Simulation summary

[PBEsol] AsK3O9Ta2 (space group #164): arithmetic mean of the Voigt and Reuss shear moduli = 133.7 GPa, polycrystalline Young's modulus (Hill) = 326.1 GPa, elastic constant C11 = 365.4 GPa, elastic constant C12 = 101.3 GPa, elastic constant C13 = 115.0 GPa
[PBEsol] Cl6CuNa2Rh (space group #146): average volume per atom = 22.4 Å³/atom
[r2SCAN] MAX-phase CGaNb2: lattice constant a = 3.138 Å, c-axis lattice parameter = 13.55 Å, density ρ = 7.690 g/cm³, mean nearest-neighbor separation = 2.345 Å; vs experimental value: a = 3.13 Å (H phase (Cr2AlC type)), density = 7.73 g/cm³
[r2SCAN] Mo4TaW (space group #65), under biaxial strain of -2% in the (010) plane: d_max from Mo to its first coordination shell = 2.742 Å, strain perpendicular to the (010) plane = 1.435 %
[r2SCAN] Mn3Al (space group Fm-3m) (remark: not the ground state; doubtful): average volume per atom = 13.2 Å³/atom
[PBEsol+DMFT] C3MoZr2 (space group #156): maximum PM-phase persistent d-shell moment = 0.215 Bohr magnetons, maximum instantaneous local moment of a d shell = 1.729 Bohr magnetons, mass enhancement m*/m = 1.079
[PBEsol] C3Sn2Zr (space group #44): reciprocal of the direction-averaged inverse hole effective mass = 0.593 m_e, arithmetic mean of the Voigt and Reuss shear moduli = 50.81 GPa, polycrystalline Young's modulus (Hill) = 135.6 GPa, ν_H = 0.334, speed of sound (longitudinal, polycrystalline) = 5.706 km s⁻¹
[PBEsol] Al2Se3SrTe (space group #39): electron effective mass = 0.40 m_e
[PBE0] AgAlSe2 (space group #156), +1.5% uniaxial strain parallel to [1-100]: average volume per atom = 21.6 Å³/atom; vs experimental value: unstrained AgAlSe2 (I-42d): volume = 23.83 Å³/atom (diffraction)
[PBEsol] Cu4La3LuO4 (space group #107) (remark: without LO-TO splitting): top zone-centre optical mode = 586 cm^-1
[AK13] Rb2SeI4 (space group I4/mmm) (remark: doubtful): reciprocal of the direction-averaged inverse hole effective mass = 7.031 m_e
[PBEsol] BNaO2 (space group #122): average volume per atom = 8.5 Å³/atom; vs experimental value: BNaO2 (R-3c): volume = 11.08 Å³/atom (diffraction)